{"formula": "GaAl2PBi2", "sg": "Imm2", "xc": "PBEsol", "density [g/cm³]": 5.766, "mean nearest-neighbor separation [Å]": 2.498, "lattice parameter a [Å]": 4.270, "unit-cell edge length b [Å]": 12.80, "unit cell dimension c [Å]": 6.033, "mean Bi-site bond distance (CN = 4) [Å]": 2.724}
{"formula": "YRhTe", "sg": "F-43m", "xc": "r2SCAN", "density [g/cm³]": 7.713, "mean nearest-neighbor separation [Å]": 2.816, "lattice parameter a [Å]": 6.503, "mean Y-site bond distance (CN = 4) [Å]": 2.816}
{"formula": "epsilon-InSe", "observed": "a = 4.005, c = 16.64 Å (X-ray diffraction); InSe (phase not stated): density = 5560 kg/m³, or 5.56 g/cm³", "xc": "r2SCAN+D3(BJ)", "density [g/cm³]": 5.443, "mean nearest-neighbor separation [Å]": 2.643, "lattice parameter a [Å]": 4.023, "unit cell dimension c [Å]": 16.87, "minimum nearest-neighbour distance for In [Å]": 2.643}
{"formula": "MoFe2Al", "sg": "Fm-3m", "xc": "r2SCAN", "remark": "not the ground state; doubtful", "density [g/cm³]": 7.496, "mean nearest-neighbor separation [Å]": 2.565, "lattice parameter a [Å]": 5.924, "mean Fe-site bond distance (CN = 8) [Å]": 2.565}
{"formula": "Nb3Ge5As", "sg": "C2", "xc": "r2SCAN", "density [g/cm³]": 8.146, "mean nearest-neighbor separation [Å]": 2.649, "lattice parameter a [Å]": 4.995, "unit-cell edge length b [Å]": 8.655, "unit cell dimension c [Å]": 6.761, "conventional unit-cell parameter β [degrees]": 90.49}
{"formula": "Zr3ScIn2Al2", "sg": "I4mm", "xc": "r2SCAN", "density [g/cm³]": 6.080, "mean nearest-neighbor separation [Å]": 2.987, "lattice parameter a [Å]": 4.343, "unit cell dimension c [Å]": 17.44, "mean Zr–neighbor distance (12 nearest neighbors) [Å]": 3.078, "mean Sc–neighbor distance (12 nearest neighbors) [Å]": 3.073}
{"formula": "NiSn", "sg": "P63/mmc", "observed": "a = 4.048, c = 5.123 Å (NiAs type, 298 K)", "xc": "r2SCAN", "density [g/cm³]": 8.666, "mean nearest-neighbor separation [Å]": 2.562, "lattice parameter a [Å]": 3.946, "unit cell dimension c [Å]": 5.042, "mean Ni-site bond distance (CN = 8) [Å]": 2.583}
{"formula": "V3Re", "sg": "Fm-3m", "xc": "r2SCAN", "density [g/cm³]": 10.44, "mean nearest-neighbor separation [Å]": 2.597, "lattice parameter a [Å]": 5.997, "mean Re-site bond distance (CN = 8) [Å]": 2.597}
{"formula": "TiPt2S3Se3", "sg": "Cm", "xc": "r2SCAN+D3(BJ)", "density [g/cm³]": 6.939, "mean nearest-neighbor separation [Å]": 2.413, "lattice parameter a [Å]": 18.02, "unit-cell edge length b [Å]": 3.572, "unit cell dimension c [Å]": 5.736, "conventional unit-cell parameter β [degrees]": 91.67}
{"formula": "BaRaCaSeO6", "sg": "F-43m", "xc": "r2SCAN", "density [g/cm³]": 6.798, "mean nearest-neighbor separation [Å]": 2.094, "lattice parameter a [Å]": 8.268, "mean Se-site bond distance (CN = 6) [Å]": 1.824}
{"formula": "HfNb2TaC4", "sg": "Pmm2", "xc": "PBEsol", "density [g/cm³]": 10.94, "mean nearest-neighbor separation [Å]": 2.229, "lattice parameter a [Å]": 3.170, "unit-cell edge length b [Å]": 4.476, "unit cell dimension c [Å]": 6.348, "mean Hf-site bond distance (CN = 6) [Å]": 2.251}
{"formula": "YZrInGa", "sg": "P4mm", "xc": "r2SCAN", "density [g/cm³]": 6.853, "mean nearest-neighbor separation [Å]": 3.034, "lattice parameter a [Å]": 3.221, "unit cell dimension c [Å]": 8.518, "mean Y-site bond distance (CN = 12) [Å]": 3.198}
{"formula": "AsSe3S2F", "sg": "P1", "xc": "rVV10", "density [g/cm³]": 3.778, "mean nearest-neighbor separation [Å]": 2.146, "lattice parameter a [Å]": 4.223, "unit-cell edge length b [Å]": 4.915, "unit cell dimension c [Å]": 8.839, "average distance from S to the nearest atom [Å]": 2.258}
{"formula": "Fr2AgAsCl6", "sg": "Fm-3m", "case": "biaxially strained by -2.4% in the (001) plane", "xc": "r2SCAN", "density [g/cm³]": 4.934, "mean nearest-neighbor separation [Å]": 2.743, "shortest center-to-vertex distance in the Ag coordination polyhedron [Å]": 2.628, "maximum first-shell bond length around silver [Å]": 2.863, "strain perpendicular to the (001) plane [%]": 2.553}
{"formula": "Ir3Ge", "sg": "I4/mcm", "xc": "r2SCAN", "density [g/cm³]": 18.80, "mean nearest-neighbor separation [Å]": 2.523, "lattice parameter a [Å]": 5.291, "unit cell dimension c [Å]": 8.195, "mean Ge-site bond distance (CN = 8) [Å]": 2.564}
{"formula": "Cs2NaTa3O9", "sg": "P-3m1", "xc": "HSE06", "density [g/cm³]": 8.148, "mean nearest-neighbor separation [Å]": 2.185, "lattice parameter a [Å]": 5.733, "unit cell dimension c [Å]": 6.986, "mean Cs-site bond distance (CN = 12) [Å]": 2.877}